RPBE run on FeCoAu₂ [#123], compare: mixture finished: volume calculated with the RPBE functional = 15.38 Å³ per atom, RPBE enthalpy of formation ΔH_f at 0 K = 0.171 eV/atom, maximum local magnetic moment (RPBE) = 3.14 μB
RPBE run on Na₅LiB₆O₁₂ [#5], compare: mixture finished: volume calculated with the RPBE functional = 8.77 Å³ per atom, RPBE enthalpy of formation ΔH_f at 0 K = -2.019 eV/atom
RPBE run on CaSO₄ [#174], compare: structure finished: volume calculated with the RPBE functional = 13.46 Å³ per atom, RPBE enthalpy of formation ΔH_f at 0 K = -1.499 eV/atom [experiment: CaSO4 (Cmcm): volume = 12.73 Å³/atom (diffraction), formation enthalpy = -1432.7 kJ/mol (298 K)]
RPBE run on orthorhombic Co₂Si, compare: mixture finished: volume calculated with the RPBE functional = 10.89 Å³ per atom, RPBE enthalpy of formation ΔH_f at 0 K = -0.396 eV/atom, maximum local magnetic moment (RPBE) = 0.61 μB [experiment: volume = 10.89 Å³/atom (diffraction), formation enthalpy = -115 kJ/mol (298 K)]
RPBE run on tetragonal ZrOS [P4/nmm], compare: structure finished: volume calculated with the RPBE functional = 14.17 Å³ per atom, RPBE enthalpy of formation ΔH_f at 0 K = -2.294 eV/atom [experiment: ZrOS (P213): volume = 15.40 Å³/atom (diffraction)]
RPBE run on Sc₂CrN₃ [#164], compare: elements finished: volume calculated with the RPBE functional = 10.69 Å³ per atom, RPBE enthalpy of formation ΔH_f at 0 K = -1.275 eV/atom, maximum local magnetic moment (RPBE) = 2.19 μB
RPBE run on TaOs2 [I41/amd], compare: mixture finished: volume calculated with the RPBE functional = 15.75 Å³ per atom, RPBE enthalpy of formation ΔH_f at 0 K = -0.196 eV/atom
RPBE run on CeCoB₄ [#55], compare: structure finished: volume calculated with the RPBE functional = 10.09 Å³ per atom, RPBE enthalpy of formation ΔH_f at 0 K = -0.527 eV/atom, maximum local magnetic moment (RPBE) = 0.00 μB
RPBE run on Dy₂ScGe₂ [#127], compare: mixture (remark: 4f levels left out) finished: volume calculated with the RPBE functional = 23.60 Å³ per atom, RPBE enthalpy of formation ΔH_f at 0 K = -0.799 eV/atom
RPBE run on Pd₉Pb [#65], compare: mixture finished: volume calculated with the RPBE functional = 16.58 Å³ per atom, RPBE enthalpy of formation ΔH_f at 0 K = -0.094 eV/atom, maximum local magnetic moment (RPBE) = 0.14 μB
RPBE run on Co₇Al [#229], compare: mixture finished: volume calculated with the RPBE functional = 11.60 Å³ per atom, RPBE enthalpy of formation ΔH_f at 0 K = -0.061 eV/atom, maximum local magnetic moment (RPBE) = 1.86 μB
RPBE run on YPt4In [F-43m], compare: mixture finished: volume calculated with the RPBE functional = 19.00 Å³ per atom, RPBE enthalpy of formation ΔH_f at 0 K = -0.792 eV/atom
RPBE run on NiTh4N4 [I4/mmm], compare: mixture finished: volume calculated with the RPBE functional = 17.02 Å³ per atom, RPBE enthalpy of formation ΔH_f at 0 K = -1.238 eV/atom
RPBE run on B5C2N5 [P3m1], compare: mixture finished: volume calculated with the RPBE functional = 6.03 Å³ per atom, RPBE enthalpy of formation ΔH_f at 0 K = -0.735 eV/atom
RPBE run on rock-salt NbC [Fm-3m], compare: mixture finished: volume calculated with the RPBE functional = 11.42 Å³ per atom, RPBE enthalpy of formation ΔH_f at 0 K = -0.504 eV/atom [experiment: volume = 11.16 Å³/atom (diffraction), formation enthalpy = -138.1 kJ/mol (cubic, 298 K)]
RPBE run on Ni₃Pt₄ [#139], compare: mixture finished: volume calculated with the RPBE functional = 14.05 Å³ per atom, RPBE enthalpy of formation ΔH_f at 0 K = -0.096 eV/atom, maximum local magnetic moment (RPBE) = 0.87 μB